Calculated properties

formula	space group	functional	V/N [Å³ per atom]	observed
lithium copper fluoride (Li2CuF6)	P42/mnm	r2SCAN meta-GGA	10.2	-
Mn7Sb2S10	C2	r2SCAN+rVV10	22.0	-
Li2AgP	P63/mmc	r2SCAN meta-GGA	15.6	-
TaNSe	Pmmn	r2SCAN meta-GGA	19.4	-
Sc2SeS2	Fddd	r2SCAN+rVV10	22.0	-
MgIrGa	Fdd2	r2SCAN meta-GGA	14.9	-
ordered PaGe2.25Si0.75	P4/mmm	r2SCAN meta-GGA	18.8	-
scandium osmium silicide (Sc3Os2Si3)	Cmcm	r2SCAN meta-GGA	16.9	-
thorium uranium oxide (Th3UO8)	Cmmm	r2SCAN meta-GGA	14.4	-
holmium palladium antimonide (HoPdSb)	P63mc	GGA-PBE	22.5	-
thallium mercury selenide (Tl2Hg3Se4)	Pnna	r2SCAN+rVV10	28.6	Tl2Hg3Se4 (C2/c): volume 27.26 Å³/atom (293 K, diffraction)
Os7ZnB2	P3m1	GGA-PBE	12.8	-